* Al (space group Fm-3m): PET-OMat-S (machine-learned potential) shear modulus (Hill average) 26.90 GPa, Young's modulus (Hill average) 72.19 GPa, elastic constant C11 104.8 GPa, elastic constant C12 61.78 GPa, elastic constant C44 31.21 GPa, Poisson's ratio (Hill average) 0.342; vs measured: shear modulus 26.5 GPa (isotropic-solid value), Young's modulus 68.9 GPa (fcc), C11 108 GPa (fcc), C12 60.7 GPa (fcc, single crystal), C44 28.2 GPa (fcc, 298 K), Poisson's ratio 0.34 (face-centered cubic)
* TaGe (space group F-43m, no. 216): PET-OMat-S (machine-learned potential) elastic constant C11 89.63 GPa, elastic constant C12 88.98 GPa, elastic constant C44 -15.80 GPa
* Cd3BiNAs2 (space group P-6m2, no. 187), at 4.5 GPa: PW91 density of states within about 0.2 eV of the Fermi level 0.212 states/eV per atom
* LaYAl2O6 (space group P-3m1, no. 164): MACE-MPA-0 (machine-learned potential) (remark: without LO-TO splitting) highest zone-center phonon frequency 840 cm-1
* β-Si3N4, started as P63/m: DFT (PBE) mean electronic relative permittivity 4.250; vs measured: electronic permittivity 4
* RuCu3 (space group P4/mmm, no. 123): DFT (PBEsol) density 10.09 g/cm³, mean distance to the nearest neighbour 2.533 Å, lattice constant a 2.533 Å, lattice constant c 7.483 Å, mean distance from the Ru site to its 12 nearest neighbours 2.606 Å
* Al2Cu (space group I4/mmm), at 3 GPa: DFT (PBE) density of states within about 0.2 eV of the Fermi level 0.363 states/eV per atom
* Sr2ZrTiO6 (space group I4/m), +1% uniaxial strain along [001]: DFT (PBEsol) lowest optical phonon at the zone centre (negative if imaginary) 33.04 cm⁻¹, mean electronic relative permittivity 5.380, long-wavelength refractive index (mean over directions) 2.320, birefringence (extraordinary less ordinary index) 0.011